Calculated properties

crystal & symmetry & case & functional & remark & result & measured \\
\hline
Li2BeSiSe4 & I-4, no. 82 & - & r2SCAN & - & calculated maximum bandgap in the neighbourhood of the Fermi energy 3.138 eV; calculated electronic gap between occupied and empty levels 3.138 eV & - \\
lithium niobate-type magnesium titanate & - & - & DD-r2SCANH & - & calculated maximum bandgap in the neighbourhood of the Fermi energy 5.834 eV; calculated electronic gap between occupied and empty levels 5.834 eV & MgTiO3 (geikielite, R-3): band gap 3.7 eV \\
ordered Mg0.125Cd0.5Zn0.375S & P3m1, no. 156 & As_S (site 5 of 8), substituted fraction x = 1/24 & PBEsol & doubtful: the moment doesn't fit the electron count, so bands are partly filled on this k-mesh & calculated maximum bandgap in the neighbourhood of the Fermi energy 0.611 eV; calculated electronic gap between occupied and empty levels 0.000 eV & - \\
ordered Ga0.2Al0.8As0.6Sb0.4 & I-4m2, no. 119 & As_Sb[0], 30-atom simulation cell & sX-LDA & - & calculated maximum bandgap in the neighbourhood of the Fermi energy 1.230 eV; calculated electronic gap between occupied and empty levels 1.230 eV & - \\
LiBa2ReN4 & P21/m & Lu substituting for Ba (4-fold site), 1 in 8 & r2SCAN & - & calculated maximum bandgap in the neighbourhood of the Fermi energy 2.153 eV; calculated electronic gap between occupied and empty levels 0.000 eV & - \\
Ca2LaRuO6 & Pc, no. 7 & - & AM05 & not the ground state & calculated maximum bandgap in the neighbourhood of the Fermi energy 0.258 eV; calculated electronic gap between occupied and empty levels 0.258 eV & - \\
Li4Ca2MgSi2N6 & C2/m, no. 12 & In_Si, substituted fraction x = 1/4 & HSE06 & - & calculated maximum bandgap in the neighbourhood of the Fermi energy 3.421 eV; calculated electronic gap between occupied and empty levels 0.233 eV; net μ_spin per cell 1 Bohr magnetons; largest on-site spin moment 0.285 Bohr magnetons & - \\
CsKIn2I4 & P2/m & neutral Cs-on-K antisite, 32-atom cell & HSE06 & - & calculated maximum bandgap in the neighbourhood of the Fermi energy 3.066 eV; calculated electronic gap between occupied and empty levels 3.066 eV & - \\
Sb2Se2Te & R3m, no. 160 & Ge_Sb (next to 6 Se), substituted fraction x = 1/14 & HSE06+D3(BJ) & - & calculated maximum bandgap in the neighbourhood of the Fermi energy 0.673 eV; calculated electronic gap between occupied and empty levels 0.000 eV & - \\
CdZn6Te7 & R3m, no. 160 & Cl_Te (site 6 of 7), x_Cl = 4.76% & r2SCAN+D4 & - & calculated maximum bandgap in the neighbourhood of the Fermi energy 0.999 eV; calculated electronic gap between occupied and empty levels 0.000 eV & - \\
Cd4HgS3Te2 & Cm & neutral Hg-on-Te antisite (next to 3 Cd and 1 Hg), 30-atom cell & HSE06 & - & calculated maximum bandgap in the neighbourhood of the Fermi energy 1.138 eV; calculated electronic gap between occupied and empty levels 1.138 eV & - \\
KErS$_2$ & R-3m & Pb at the Er position, 1 in 7 & r2SCAN & - & calculated maximum bandgap in the neighbourhood of the Fermi energy 0.941 eV; calculated electronic gap between occupied and empty levels 0.211 eV & - \\
ordered Cd0.875Hg0.125S0.75Se0.25 & P3m1, no. 156 & - & RS-DDH & - & calculated maximum bandgap in the neighbourhood of the Fermi energy 1.292 eV; calculated electronic gap between occupied and empty levels 1.292 eV & - \\
LiCaGaN2 & P21/c, no. 14 & As_N (site 2 of 2), substituted fraction x = 1/16 & DD-RSH-CAM & - & calculated maximum bandgap in the neighbourhood of the Fermi energy 3.453 eV; calculated electronic gap between occupied and empty levels 3.453 eV & - \\
orthorhombic copper zinc silicon sulfide & - & - & evGW0@r2SCAN & - & calculated maximum bandgap in the neighbourhood of the Fermi energy 2.302 eV; calculated electronic gap between occupied and empty levels 2.302 eV & band gap 3.25 eV (orthorhombic, wurtzite-derived) \\
Ag2AuGaF6 & C2/m & - & HSE06 & - & calculated maximum bandgap in the neighbourhood of the Fermi energy 2.838 eV; calculated electronic gap between occupied and empty levels 2.838 eV & - \\
Sc4In3AlN8 & R3m & neutral Sc vacancy (site 2 of 4), 48-atom cell & DD-r2SCANH & doubtful: the moment doesn't fit the electron count, so bands are partly filled on this k-mesh & calculated maximum bandgap in the neighbourhood of the Fermi energy 1.965 eV; calculated electronic gap between occupied and empty levels 0.000 eV; net μ_spin per cell 1.889 Bohr magnetons; largest on-site spin moment 0.387 Bohr magnetons & - \\
V2O3F3 & P1 & Nb substituting for V (site 1 of 4), 1 in 12 & HSE03 & doubtful & calculated maximum bandgap in the neighbourhood of the Fermi energy 2.752 eV & - \\
chalcopyrite cadmium germanium phosphide & - & B_Ge, substituted fraction x = 1/8 & mBJ & - & calculated maximum bandgap in the neighbourhood of the Fermi energy 1.853 eV; calculated electronic gap between occupied and empty levels 0.000 eV & undoped CdGeP2 (I-42d): band gap 1.72 eV \\
NaAlSe2 & I-42d, no. 122 & - & LDA & - & calculated maximum bandgap in the neighbourhood of the Fermi energy 2.459 eV; calculated electronic gap between occupied and empty levels 2.459 eV & - \\
Li3ClI2 & Imm2 & neutral Ar interstitial, 30-atom cell & DSH & - & calculated maximum bandgap in the neighbourhood of the Fermi energy 6.749 eV; calculated electronic gap between occupied and empty levels 6.749 eV & - \\
GaAlBP3 & P3m1, no. 156 & S_P (next to 1 B), substituted fraction x = 1/27 & HSE06 & - & calculated maximum bandgap in the neighbourhood of the Fermi energy 1.577 eV; calculated electronic gap between occupied and empty levels 0.000 eV & - \\
zirconium germanate & C2/c, no. 15 & Ag_Zr, substituted fraction x = 1/4 & r2SCAN & - & calculated maximum bandgap in the neighbourhood of the Fermi energy 3.666 eV; calculated electronic gap between occupied and empty levels 0.154 eV & - \\
YSc7N8 & Fm-3m, no. 225 & - & r2SCAN & - & calculated maximum bandgap in the neighbourhood of the Fermi energy 0.342 eV; calculated electronic gap between occupied and empty levels 0.342 eV & - \\
half-Heusler TiPtGe & F-43m & Ru substituting for Ti, 1 in 8 & HSE12 & doubtful: the run may have ended in a false, metastable or unconverged electronic or spin state & calculated maximum bandgap in the neighbourhood of the Fermi energy 0.632 eV; calculated electronic gap between occupied and empty levels 0.288 eV & - \\
thortveitite-type In2Ge2O7 & C2/m & Ru substituting for In, 1 in 6 & LDA & - & calculated maximum bandgap in the neighbourhood of the Fermi energy 1.655 eV; calculated electronic gap between occupied and empty levels 0.000 eV & undoped In2Ge2O7 (C2/m): band gap 4.43 eV \\
Ti2VO6 & P42/mnm, no. 136 & - & HSE03 & doubtful & calculated maximum bandgap in the neighbourhood of the Fermi energy 1.943 eV & - \\
ordered In0.6Al0.4As0.2Sb0.8 & C2, no. 5 & Al_i[0], 30-atom simulation cell & HSE06 & - & calculated maximum bandgap in the neighbourhood of the Fermi energy 0.721 eV; calculated electronic gap between occupied and empty levels 0.000 eV & - \\
PtZnC4N4 & P42/mcm, no. 132 & - & DD-RSH-CAM & - & calculated maximum bandgap in the neighbourhood of the Fermi energy 7.849 eV; calculated electronic gap between occupied and empty levels 7.849 eV & - \\
Ba3SiCl2 & Immm, no. 71 & S_Cl, substituted fraction x = 1/10 & HSE06 & - & calculated maximum bandgap in the neighbourhood of the Fermi energy 0.201 eV; calculated electronic gap between occupied and empty levels 0.000 eV & - \\
MgHgZnS3 & C2, no. 5 & - & HSE06 & - & calculated maximum bandgap in the neighbourhood of the Fermi energy 2.275 eV; calculated electronic gap between occupied and empty levels 2.275 eV & - \\
TlSnCl3 & P-1 & - & DD-PBE0 & - & calculated maximum bandgap in the neighbourhood of the Fermi energy 4.096 eV; calculated electronic gap between occupied and empty levels 4.096 eV & - \\